crystal; symmetry; system; lab value; method; remark; result
Nb2MnSi2; P4/mbm; (100) surface, 12.6 Å film; -; HISS; not the ground state; work function Φ 3.80 eV
Cu5 Ge1; Cmmm; (100) face, film thickness 3.6 Å; -; HSE06; doubtful; near-Fermi-level density of states (DOS, window half-width ≈ 0.2 eV) 0.253 states/eV per atom
Hf1 O5 Y2; Cmcm; (001) face, film thickness 5.4 Å; -; PBEsol; -; surface energy σ 1.44 J m-2
Ga3AlSe4; P63mc; neutral Se vacancy (site 3 of 4), 48-atom cell; -; HSE06+D3(BJ); -; "calculated max. energy gap near EF 0.909 eV; calculated energy gap between occupied and unoccupied states 0.909 eV"
As1 Fe2 Ni1; I-4; (110) face, film thickness 12.9 Å; -; PBEsol; -; "near-Fermi-level density of states (DOS, window half-width ≈ 0.2 eV) 0.893 states/eV per atom; degree of spin polarisation around EF -41.67 %; maximum atom-resolved spin moment 2.597 μB"
La2Rh4ZnGa3; P-4m2; neutral Ga vacancy (4-fold site), 30-atom cell; -; r2SCAN; doubtful: the cell's symmetry or starting geometry may have kept it from a lower structure; near-Fermi-level density of states (DOS, window half-width ≈ 0.4 eV) 0.457 states/eV per atom
Al1 B1 Hg1 O6 Sn1; R3; -; -; TPSS; doubtful: it includes the strain energy of another functional's geometry; formation enthalpy -1.74 eV per atom
Ir1 Sn1 Sr1 Zn1; R3m; -; -; mBEEF; -; "near-Fermi-level density of states (DOS, window half-width ≈ 0.2 eV) 0.288 states/eV per atom; mean Fermi speed 6.114 10⁵ m/s"
low cristobalite (silica); -; Se(Si), sublattice concentration 1/8; -; r2SCAN-L; doubtful: it includes the strain energy of another functional's geometry; substitutional energy 8.23 eV
PtAu5Ag4; P4/mmm; -; -; PET-OMat-S (machine-learned potential); -; cell volume per atom 17.5 A^3/atom
Ca2PtAu; Amm2; Cu substituting for Pt, 1 in 6; -; r2SCAN; -; "lattice constant a 4.467 Å; lattice parameter b 3.996 Å; cell parameter along the c axis 10.77 Å; mean dopant–neighbour distance over the 9 closest atoms 3.025 Å; relative change in volume per atom 0.591 %"
double perovskite Ba2MgTeO6; -; vanadium-for-Te substitution, sublattice concentration 1/4; -; r2SCAN; -; "calculated max. energy gap near EF 2.373 eV; calculated energy gap between occupied and unoccupied states 0.000 eV"
Zr3Ni4Bi2Sb2; Fmm2; -; -; HSE06; -; "calculated max. energy gap near EF 0.631 eV; calculated energy gap between occupied and unoccupied states 0.631 eV"
InClBr2; P1; sheet, 1 layer; -; LDA; -; calculated direct gap Eg,dir 3.160 eV
Be1 Cl6 Sb1 Tl1; P3; nanosheet, 2-layer-thick film; -; HSE06; doubtful; valence band maximum below the vacuum level 5.06 eV
ordered Zr0.4Ti0.6O; C2/m; -; -; vdW-DF; doubtful: it includes the strain energy of another functional's geometry; formation enthalpy -2.62 eV per atom
Ga1 Pt1 V1; I4mm; (110) face, film thickness 7.8 Å; -; PBEsol; -; work function Φ 4.54 eV
MgAl10O16; R3m; N substituting for O (site 1 of 8), 1 in 16; -; LDA; -; "net spin magnetization integrated over the cell 1 μB; maximum atom-resolved spin moment 0.663 μB"
As7 Ga6 In1; R3; Sb(As) (site 2 of 3), sublattice concentration 1/14; -; LDA; -; calculated energy gap between occupied and unoccupied states 0.042 eV
In1 Ti3; Pm-3m; -; -; PET-OMAD-S (machine-learned potential); -; formation enthalpy -0.17 eV per atom
NbCoSi; Pnma; -; -; AM05; doubtful: it includes the strain energy of another functional's geometry; formation enthalpy -0.84 eV per atom
Ta2CrC3; P-3m1; neutral Cr-on-Ta antisite (site 1 of 3), 48-atom cell, from the pure elements; -; PBEsol; doubtful; ΔEf 1.84 eV
Pt2 Se6 V1; P-31m; -; -; HSE06+D3(BJ); -; maximum atom-resolved spin moment 1.863 μB
K2Li2ThS4; C2/m; -; -; HSE06; -; calculated band gap 3.53 eV
Sr2AlNbO6; Fm-3m; -; -; DD-RSH-CAM; -; "calculated max. energy gap near EF 5.856 eV; calculated energy gap between occupied and unoccupied states 5.856 eV"
In4Sn3O12; P1; -; -; DSH; -; "energy at which optical absorption first reaches 10 per micrometre 4.695 eV; R at 589 nm 10.16 %; real refractive index (589 nm) 1.936; imaginary part of the refractive index at 589 nm 0.000; real refractive index (193 nm) 2.124; imaginary part of the refractive index at 193 nm 0.395"
β-manganese pyrovanadate; -; -; volume = 12.85 Å³/atom (diffraction); r2SCAN; -; cell volume per atom 12.4 A^3/atom
Al4 Ir5 Mo1; P4/mmm; V(Mo)⁰, supercell of 40 atoms; -; OFR2; -; near-Fermi-level density of states (DOS, window half-width ≈ 0.4 eV) 0.321 states/eV per atom
Ca3Mg2Al7; C2/m; (100) surface, 4.6 Å film; -; r2SCAN; doubtful; near-Fermi-level density of states (DOS, window half-width ≈ 0.2 eV) 0.477 states/eV per atom
Ru6 Ta1 Ti1; P4/mmm; C(i)⁰, supercell of 32 atoms; -; HSE12; -; near-Fermi-level density of states (DOS, window half-width ≈ 0.4 eV) 0.655 states/eV per atom
ordered Hf0.25Zr0.25Ti0.5NbGe; Amm2; -; -; BEEF-vdW; -; near-Fermi-level density of states (DOS, window half-width ≈ 0.4 eV) 0.574 states/eV per atom
NbW4; C2/m; (110) surface, 8.5 Å film; -; PBEsol; -; work function Φ 4.51 eV